Simulation summary

Task: estimate the r²SCAN result for Y2Au2SnGe in P3m1, no. 156 ((2,2) superlattice).
Answer: E_form -0.91 eV per atom

Q: What does PBE+D3(BJ) give for a two-dimensional crystal of ZrSSe?
A: The electron affinity χ is 5.18 eV.

Task: estimate the r²SCAN result for Cs4PdPtC4 in P-3m1, no. 164 ((2,2) superlattice).
Answer: mass per unit volume 4.968 g cm⁻³, mean nearest-neighbour (NN) spacing 2.237 Å, lattice parameter along the a axis 5.688 Å, lattice parameter c 21.02 Å, average distance from Pd to its 2 nearest neighbors 2.009 Å and average distance from Pt to its 2 nearest neighbors 1.981 Å

Task: estimate the PET-OMAD-S (machine-learned potential) result for CsKPtC2 in P2/c (2 + 2 superlattice).
Answer: shear modulus (VRH average) 17.79 GPa, aggregate Young's modulus Y (VRH) 46.43 GPa, Poisson's ratio (Voigt–Reuss–Hill average) 0.305, polycrystalline longitudinal elastic wave velocity vl 3.539 km s⁻¹, transverse sound velocity vt of the polycrystalline aggregate 1.875 km s⁻¹ and Debye temperature from elastic constants 211.5 K

Task: estimate the PBEsol result for AlGa2P3 in P3m1.
Answer: mass per unit volume 3.550 g cm⁻³, mean nearest-neighbour (NN) spacing 2.357 Å, lattice parameter along the a axis 3.853 Å, lattice parameter c 9.436 Å and average distance from Al to its 4 nearest neighbors 2.362 Å

Q: What does WC give for PtNiSi in F-43m, no. 216?
A: The atomic volume is 13.8 A^3/atom.

Q: What does rev-vdW-DF2 give for a two-dimensional crystal of GeBi2Te4?
A: The lattice parameter along the a axis is 4.307 Å, the mean nearest-neighbour (NN) spacing is 3.029 Å and the vertical distance between the top and bottom atoms is 11.33 Å.

Q: What does r2SCAN+D3(BJ) give for a two-dimensional crystal of InS (bilayer, parallel stacking, S over S)?
A: The electron affinity χ is 4.54 eV.

Task: estimate the LDA result for a two-dimensional crystal of WS2 (2L, θ = 180°, S atop W).
Answer: calculated minimum direct band gap 1.864 eV

Q: What does HSE06@PBE give for a sheet of Hf2N2IBr (two layers, turned 180°, I over N) (remark: doubtful)?
A: The IP is 5.83 eV.

Q: What does PBE+D3(BJ) give for Sb2STeI2 in Pmn2_1, no. 31?
A: The mass per unit volume is 5.745 g cm⁻³, the mean nearest-neighbour (NN) spacing is 2.819 Å, the lattice parameter along the a axis is 4.137 Å, the cell parameter along the b axis is 8.781 Å, the lattice parameter c is 10.45 Å and the average distance from Te to its 3 nearest neighbors is 2.919 Å.

Task: estimate the PBEsol result for PdPtSi2 in P2_1/m, no. 11 ((1,1) superlattice).
Answer: atomic volume 14.7 A^3/atom

Q: What does rev-vdW-DF2 give for a two-dimensional crystal of GeSb2S4 (2L, θ = 180°, S atop Sb)?
A: The lattice parameter along the a axis is 3.849 Å, the mean nearest-neighbour (NN) spacing is 2.657 Å, the vertical distance between the top and bottom atoms is 22.79 Å and the spacing d between monolayer centers in the bilayer is 12.77 Å.

Q: What does rev-vdW-DF2 give for a two-dimensional crystal of GeSe (bilayer, parallel stacking, Ge over Ge)?
A: The lattice parameter along the a axis is 3.650 Å, the mean nearest-neighbour (NN) spacing is 2.552 Å, the vertical distance between the top and bottom atoms is 6.057 Å and the spacing d between monolayer centers in the bilayer is 4.618 Å.

Q: What does PBE+D3(BJ) give for WMoSe2S2 in P-6m2, no. 187 ((4,4) superlattice)?
A: The atomic volume is 18.5 A^3/atom.

Q: What does PBE give for Mg3Sn3S4Se2 in P2/m, no. 10 ((1,1) superlattice)?
A: The mass per unit volume is 4.351 g cm⁻³, the mean nearest-neighbour (NN) spacing is 2.810 Å, the lattice parameter along the a axis is 6.933 Å, the cell parameter along the b axis is 4.013 Å, the lattice parameter c is 9.811 Å and the β angle of the conventional unit cell is 90.02 deg.

Task: estimate the PBE result for a two-dimensional crystal of MoSSe (2L, θ = 0°, Se-over-hollow registry) (remark: doubtful).
Answer: electron affinity χ 4.91 eV

Task: estimate the PBE result for AlGaSb2 in P3m1, no. 156.
Answer: E_form -0.15 eV per atom

Task: estimate the HSE03 result for a sheet of BiSbSeTe2 (two layers, parallel, Te over Se).
Answer: calculated bandgap energy 0.73 eV

Task: estimate the PBE+D3(BJ) result for SbSI in Pnma, no. 62.
Answer: atomic volume 28.8 A^3/atom
In the lab, it shows a volume of 29.49 Å³/atom (diffraction).

Task: estimate the rSCAN result for Fe2CoPt3Rh2 in Pmm2, no. 25.
Answer: near-Fermi-level density of states (DOS, window half-width ≈ 0.4 eV) 0.707 states/eV per atom, near-EF spin polarization -7.73 % and largest local magnetic moment (spin contribution) 3.371 Bohr magnetons

Q: What does PBEsol give for Mn2AsP in Pmc2_1, no. 26 ((1,1) superlattice)?
A: The atomic volume is 12.6 A^3/atom.

Q: What does PBE give for Al2Ga2SbAs3 in R3m, no. 160?
A: The atomic volume is 25.3 A^3/atom.

Task: estimate the PBE+D3(BJ) result for MoTaSe2S2 in P-6m2 (2 + 2 superlattice).
Answer: E_form -0.86 eV per atom